{"compound": "FrMgSb", "space_group": "P4/nmm", "method": "r2SCAN", "bulk modulus [GPa]": 18}
{"compound": "Cs2Rb6K6Si4Te3F24", "space_group": "I-4m2", "method": "r2SCAN", "bulk modulus [GPa]": 18}
{"compound": "CuZr2S4", "space_group": "Fd-3m", "method": "r2SCAN", "bulk modulus [GPa]": 95}
{"compound": "2H-aluminium nitride", "method": "r2SCAN+rVV10", "bulk modulus [GPa]": 212, "expt.": "bulk modulus 207.9 GPa (wurtzite)"}
{"compound": "RhPtSb2", "space_group": "Pnnm", "method": "r2SCAN", "bulk modulus [GPa]": 147}
{"compound": "LiNb2CO2", "space_group": "No. 164", "method": "r2SCAN", "bulk modulus [GPa]": 165}
{"compound": "CuAlSi2P4", "space_group": "Pmn21", "method": "r2SCAN", "bulk modulus [GPa]": 102}
{"compound": "Li2UN2", "space_group": "No. 164", "method": "r2SCAN+D4", "bulk modulus [GPa]": 127}
{"compound": "LaIr2Al9", "space_group": "P6/mmm", "method": "r2SCAN", "bulk modulus [GPa]": 102}
{"compound": "Ba4GeO3", "space_group": "No. 63", "method": "r2SCAN", "bulk modulus [GPa]": 53}
{"compound": "Ru5OsAl7", "space_group": "No. 107", "method": "r2SCAN", "bulk modulus [GPa]": 215}
{"compound": "Ta3C2S2", "space_group": "No. 164", "method": "r2SCAN", "bulk modulus [GPa]": 77}
{"compound": "dicalcium aluminosilicate (Ca2Al2SiO7)", "space_group": "No. 4", "method": "r2SCAN", "bulk modulus [GPa]": 109, "expt.": "Ca2Al2SiO7 (alloy, P-421m): bulk modulus 106.1 GPa (synchrotron X-ray diffraction)"}
{"compound": "Sc2Ti2N3", "space_group": "No. 166", "method": "r2SCAN", "bulk modulus [GPa]": 200}
{"compound": "MgGeTeO6", "space_group": "P42nm", "method": "r2SCAN+rVV10", "bulk modulus [GPa]": 203}
{"compound": "TlVTeO6", "space_group": "No. 163", "method": "r2SCAN", "bulk modulus [GPa]": 59}